Calculated properties

Al2 Au2 Pr1 in No. 129 ((110) plane strained biaxially by +0.75%) was studied in SevenNet-l3i5 (machine-learned potential), where its volume equals 20.9 Å3/atom.

zinc blende gallium arsenide in No. 216 was studied in PBEsol, where its volume equals 22.7 Å3/atom. Measurements on it find a volume of 22.59 Å³/atom (diffraction).

Within PBE+D3(BJ), Mo2 Nb1 S8 W1 in No. 44 ((010) plane strained biaxially by +0.5%) is found to have a volume of 17.8 Å3/atom.

Within PET-OMat-S (machine-learned potential), Cd1 S2 Zn1 in No. 160 (under uniaxial strain of -2.4% in the [0001] direction) is found to have a volume of 22.9 Å3/atom.